First-principles data

[DFT (LDA)] Ge2HfTiO6 in P4/mmm, #123 (remark: doubtful: it includes the strain energy of another functional's geometry): ΔH_f = -2.31 eV/atom
[MACE-MPA-0 (machine-learned potential)] ordered CaS0.5Se0.5 in P-6m2, #187: lowest q = 0 optical phonon frequency ν_opt (minus sign if imaginary) = 94.23 cm-1
[PET-OMAD-S (machine-learned potential)] R8 Si in R-3, #148, -1% uniaxial strain along [0001]: average volume per atom = 17.5 A^3/atom; vs measured: unstrained Si (Fd-3m): volume = 20.02 Å³/atom (298 K, diffraction)
[DFT-PBEsol] Mn3Mg2LiO8 in R3m, #160, at 5 GPa: volumetric strain = -3.005 %
[DFT-PBE] K3Mn2Cl7 in I4/mmm: ΔH_f = -1.57 eV/atom
[DFT-PBEsol] MoVN2 in P-3m1, #164, +3% uniaxial strain along [0001], other dimensions held: theoretical band-gap energy = 0.00 eV
[PET-OMat-S (machine-learned potential)] Al4CoMo in R-3m, #166 (remark: doubtful: it relaxed to a cell whose proportions differ from the given one's by over 8%): c11 = 100.9 GPa, c12 = 105.0 GPa, c13 = 112.4 GPa, c33 = 165.5 GPa, c44 = 105.5 GPa
[SCAN] NbTaLi2O6 in C2, #5, +2% biaxial strain in the (100) plane, other dimensions held: theoretical direct band gap = 4.242 eV
[DFT (r2SCAN)] LaAsP2 in C2/m, #12, -1.5% biaxial strain in the (010) plane: average volume per atom = 21.2 A^3/atom
[DFT-PBEsol] Ni3TeO6 in R3, +2% biaxial strain in the (0001) plane: lattice strain Δd/d_0 of the (0001) planes = -2.121 %
[PET-MAD-S 1.6 (machine-learned potential)] BAl3N4 in Pm, #6: ΔH_f = -1.36 eV/atom
[PBEsol0] 2H-WSe2, at 2 GPa: theoretical band-gap energy = 1.83 eV; vs measured: WSe2 (P63/mmc) at ambient pressure: band gap = 1.21 eV (indirect, bulk)
[Stillinger-Weber (force field)] ZnCdSSe in Pmm2, #25, -1.6% biaxial strain in the (001) plane: average volume per atom = 23.3 A^3/atom
[DFT-PBEsol] Al6P5As in P3m1, #156, at 2 GPa: conduction-band effective mass = 0.31 m0
[revPBE] Ta3CN2 in Amm2, #38, +0.5% biaxial strain in the (010) plane (remark: doubtful: the average over energy may be far from the value at the Fermi level itself, and can even change the other way): DOS within ~0.2 eV of E_F = 0.220 states/eV per atom
[PET-OMAD-S (machine-learned potential)] ordered Ge0.375Si0.625 in P3m1, #156: ΔH_f = 0.01 eV/atom